{"formula": "Cr2AlSbSe6", "sg": "R3", "xc": "MACE-MPA-0 (machine-learned potential)", "remark": "without LO-TO splitting", "highest optical phonon frequency at Γ [cm⁻¹]": 258}
{"formula": "O2-LCO", "case": "-0.75% (0001) biaxial strain", "xc": "PBEsol", "remark": "without LO-TO splitting", "highest optical phonon frequency at Γ [cm⁻¹]": 640, "expt.": "unstrained LiCoO2 (rhombohedral layered, R-3m): highest zone-centre phonon 595 cm⁻¹ (Raman spectroscopy)"}
{"formula": "CuInSe2", "sg": "P-4m2", "case": "+1% uniaxial strain along [001]", "xc": "PET-OMat-S (machine-learned potential)", "remark": "without LO-TO splitting", "highest optical phonon frequency at Γ [cm⁻¹]": 198, "expt.": "unstrained CuInSe2 (I-42d): highest zone-centre phonon 212 cm⁻¹ (unpolarised far-infrared reflectivity)"}
{"formula": "B3AlN2Sb2", "sg": "Pmm2", "xc": "PET-OMAD-S (machine-learned potential)", "remark": "without LO-TO splitting", "highest optical phonon frequency at Γ [cm⁻¹]": 1459}
{"formula": "2H-WSSe", "case": "+1% (0001) biaxial strain", "xc": "GFN1-xTB (tight binding)", "remark": "doubtful: it relaxed to a cell whose proportions differ from the given one's by over 8%; without LO-TO splitting", "highest optical phonon frequency at Γ [cm⁻¹]": 415, "expt.": "WSSe (Janus 2H-type monolayer, P3m1): highest zone-centre phonon 423 cm⁻¹ (monolayer, 10 K, Raman)"}
{"formula": "Pt3In", "sg": "Pm-3m", "case": "on the lattice of Ag3In", "xc": "MACE-MPA-0 (machine-learned potential)", "remark": "without LO-TO splitting", "highest optical phonon frequency at Γ [cm⁻¹]": 101}
{"formula": "ordered Sc0.5In0.5N", "sg": "P4/mmm", "xc": "PBE", "remark": "without LO-TO splitting", "highest optical phonon frequency at Γ [cm⁻¹]": 492}
{"formula": "zinc selenide", "sg": "P6_3mc", "case": "in the ZnS lattice", "xc": "SevenNet-0 (machine-learned potential)", "remark": "without LO-TO splitting", "highest optical phonon frequency at Γ [cm⁻¹]": 241, "expt.": "unstrained ZnSe (zinc blende, F-43m): highest zone-centre phonon 205 cm⁻¹ (powder, 300 K, Raman scattering)"}
{"formula": "CuBiBr4", "sg": "R-3m", "xc": "PET-MAD-S 1.6 (machine-learned potential)", "remark": "without LO-TO splitting", "highest optical phonon frequency at Γ [cm⁻¹]": 214}
{"formula": "Li2AlBZrO6", "sg": "R3m", "xc": "PBE", "remark": "without LO-TO splitting", "highest optical phonon frequency at Γ [cm⁻¹]": 1117}
{"formula": "ordered Ga0.25Al0.75N", "sg": "P3m1", "case": "uniaxial strain ∥ [0001]: -0.8%", "xc": "PBEsol", "remark": "without LO-TO splitting", "highest optical phonon frequency at Γ [cm⁻¹]": 811}
{"formula": "cubic STO", "case": "+1.5% (001) biaxial strain", "xc": "PBE", "remark": "without LO-TO splitting", "highest optical phonon frequency at Γ [cm⁻¹]": 508, "expt.": "unstrained SrTiO3 (cubic perovskite, Pm-3m): highest zone-centre phonon 546 cm⁻¹ (earlier experimental reports)"}
{"formula": "W3Pt2Al4", "sg": "C222", "xc": "EAM (force field)", "remark": "doubtful: it relaxed to a cell whose proportions differ from the given one's by over 8%; without LO-TO splitting", "highest optical phonon frequency at Γ [cm⁻¹]": 299}
{"formula": "ordered CdSe0.75Te0.25", "sg": "P3m1", "xc": "LDA", "remark": "without LO-TO splitting", "highest optical phonon frequency at Γ [cm⁻¹]": 201}
{"formula": "BN", "case": "sheet, +2.4% uniaxial strain along a shortest lattice vector, other dimensions held", "xc": "LDA", "remark": "without LO-TO splitting", "highest optical phonon frequency at Γ [cm⁻¹]": 1341}
{"formula": "orthorhombic lanthanum dititanate", "sg": "Cmc2_1", "case": "-1.5% equibiaxial strain in (010), other strain components zero", "xc": "SevenNet-l3i5+D3(BJ) (machine-learned potential)", "remark": "without LO-TO splitting", "highest optical phonon frequency at Γ [cm⁻¹]": 798}